formula & symmetry & case & method & remark & result & lab value \\
\hline
CsSrI3 & Cmcm & - & G0W0 with spin-orbit coupling & - & theoretical band gap 6.0 eV & - \\
Cu2SCl & P-3m1 & - & r2SCAN meta-GGA & - & energy of formation -0.5 eV per atom & - \\
AgBiOS & P4/nmm & - & r2SCAN+rVV10 & - & shear modulus 38 GPa; Young's modulus 101 GPa & - \\
KTaWO6 & P3 & - & r2SCANh & - & theoretical least direct gap 5.20 eV; theoretical band gap with spin-orbit coupling 5.07 eV; density 5.92 g/cm³; energy above competing phases 62 meV/atom & - \\
TiNbO4 & I4_1md & - & r2SCAN meta-GGA & - & largest atomic moment 0.38 μB; magnetisation 0.17 T; size of the spin polarisation at Fermi level 97 %; lead of parallel spins over the best other order 13 meV per magnetic atom & - \\
HfNbBi2 & P4mm & - & r2SCAN meta-GGA & - & phonon-limited resistivity at 300 K along the best direction 11.09 μΩ cm; ratio of the highest to the lowest resistivity by direction 13.25; phonon-limited resistivity at 77 K by Ziman's formula in r2SCAN 3.33 μΩ cm; rise of the phonon-limited resistivity with temperature at 300 K in r2SCAN 0.346 % per K; Drude lifetime of the electrons at 300 K in r2SCAN 22.9 fs; plasma energy in r2SCAN 3.65 eV & - \\
WB2 & R-3m & - & r2SCAN meta-GGA & - & volume 9 Å³ per atom & WB2 (P6/mmm): volume 8.03 Å³/atom (diffraction) \\
Ni2BeSi(211) & Fm-3m & without spin polarization & r2SCAN meta-GGA & - & work function 4.8 eV & - \\
CuGaSi2N4 & Pc & - & HSE06 hybrid DFT & - & theoretical least direct gap 3.36 eV & - \\
MnTiO4 & Cmmm & - & HSE06, on the structure from r2SCAN & - & electronic permittivity 7.17 & - \\
CsRb2Fe8Te8 & Immm & - & r2SCAN meta-GGA & - & bulk modulus 22 GPa & - \\
Ca2Sb & I4/mmm & - & r2SCAN meta-GGA & - & energy of formation -1.1 eV per atom & - \\
MgPtS3 & R-3 & - & r2SCAN+rVV10 & - & bulk modulus 95 GPa & - \\
TaB & Pnma & - & r2SCAN meta-GGA & - & energy of formation -0.9 eV per atom & - \\
Zn4Ga5Al3O16 & R-3m & - & r2SCAN meta-GGA & - & energy of formation -2.3 eV per atom & - \\
KLaCd2Te2S2(0001) & P-3m1 & - & r2SCAN+rVV10 & may be polar & surface energy 0.9 J/m² & - \\